Calculations on Ge-site Cu (CuGe) (site 2 of 3) in CaGeO3 wollastonite [P-1, #2] (1/6 substitution) with HSE06 yield a lattice constant a of 7.338 Å, a lattice constant b of 7.584 Å, a lattice constant c of 8.171 Å, a mean distance from the doped site to its 4 nearest neighbours of 1.808 Å and a change in volume per atom of 0.546 %.
With BEEF-vdW, we obtain for the (11-20) surface plane of intermetallic TiNiAl2 [P3m1, #156] (7.0 Å thick film) a work function of 3.87 eV.
With PET-OMat-S (machine-learned potential), we obtain for the (110) surface plane of intermetallic MgScHfFe [P4mm, #99] (6.5 Å thick film) a surface energy of 1.22 J/m².
With HSE06, we obtain for the (100) surface plane of hafnium cobalt silicide (HfCoSi3) [Cmmm, #65] (3.8 Å thick film) (remark: doubtful: it includes the strain energy of another functional's geometry) a surface energy of 2.01 J/m².
Calculations on C substituting for S (4-fold site) in Mo3S4 [R-3] (1 in 16) with LDA yield a calculated gap between filled and empty levels of 0.000 eV.
Calculations on S-site C (CS) in 2H-NbS2 [P63/mmc, #194] (1/16 substitution) with HSE06 (remark: doubtful: it includes the strain energy of another functional's geometry) yield a substitution energy of 2.53 eV.
Calculations on a neutral Pt vacancy in CmPt2 [Fd-3m] (24-atom cell, Cm-rich) with PBEsol yield a formation energy of 1.17 eV.
Calculations on the (100) surface of RuCu5 [C2/m] (7.7 Å film) with HSE06 yield a calculated band gap of 0.00 eV.
With SevenNet-l3i5 (machine-learned potential), we obtain for the (010) surface plane of ruthenium iridium oxide (RuIrO4) [Cmmm, #65] (12.6 Å thick film) a surface energy of 1.10 J/m².
With SevenNet-0 (machine-learned potential), we obtain for the (11-20) surface plane of strontium scandium bismuth oxide (Sr2ScBiO6) [R-3, #148] (11.6 Å thick film) a surface energy of 0.89 J/m².
With HSE06+D3(BJ), we obtain for tantalum tin sulfide (TaSnS4) [P21/m, #11] a density of states within about 0.4 eV of the Fermi level of 0.189 states/eV per atom.
Calculations on the (100) surface plane of OSU [P4/nmm, #129] (3.7 Å thick film) with r²SCAN+SOC yield a largest spin moment on one atom of 1.943 μB and a largest orbital moment on one atom, in size of 0.993 μB.
Calculations on the (100) surface of Zr2Si [I4/mmm] (3.9 Å film) with r2SCAN yield a work function of 3.53 eV.
Calculations on the (100) surface plane of intermetallic ZrIr2In [I4/mmm, #139] (6.4 Å thick film) with r2SCAN yield a calculated band gap of 0.00 eV.
With HISS, we obtain for the (001) surface plane of rock-salt NpS (8.1 Å thick film) a net magnetic moment of 2.01 μB per atom.
With PET-OMat-S (machine-learned potential), we obtain for Ag substituting for Ti in Ti3InN [R-3m] (1 in 21) a substitution energy of 2.12 eV.
Calculations on Co-site Al (AlCo) in intermetallic Ta4RhCo [P4/mcc, #124] (1/4 substitution) with PBEsol yield a density of states within about 0.4 eV of the Fermi level of 0.875 states/eV per atom.
Calculations on the (100) surface of alpha-V2O5 [Pmmn] (7.1 Å film) with SG4 yield a calculated smallest direct gap of 2.122 eV. In the lab, bulk V2O5 (Pmmn) shows a smallest direct gap of 2.3 eV (powder, diffuse reflectance).
With r2SCAN, we obtain for Ge-site As (AsGe) (site 1 of 6) in Ge11Si [C2, #5] (1/44 substitution) a lattice constant a of 12.70 Å, a lattice constant b of 5.668 Å, a lattice constant c of 8.013 Å, a mean distance from the doped site to its 4 nearest neighbours of 2.511 Å and a change in volume per atom of 1.104 %.
With revTPSS, we obtain for Ti-site In (InTi) in strontium titanium fluoride (SrTiF6) [Fm-3m, #225] (1/4 substitution) a net spin moment of the cell of 0.991 μB and a largest spin moment on one atom of 0.108 μB.
Calculations on the (100) surface plane of copper germanide (Cu3Ge) [I4/mmm, #139] (7.3 Å thick film) with r²SCAN+SOC (remark: doubtful: it includes the strain energy of another functional's geometry) yield a surface energy of 1.31 J/m².
With rMS-RPBEl, we obtain for Zn-site In (InZn) (site 7 of 7) in ordered Hg0.125Zn0.875S0.875Te0.125 [Pm, #6] (1/14 substitution) (remark: doubtful: it includes the strain energy of another functional's geometry) a substitution energy of 1.66 eV.
Calculations on a neutral Se vacancy (VSe) in Hg2SeTe2Zn [P3m1, #156] (24-atom supercell, elemental reference states) with LDA yield a formation energy of 1.86 eV.
Calculations on cobalt nickel palladium antimonide (CoNi5PdSb) [I212121, #24] with PBEsol yield a volume of 12.1 Å³ per atom.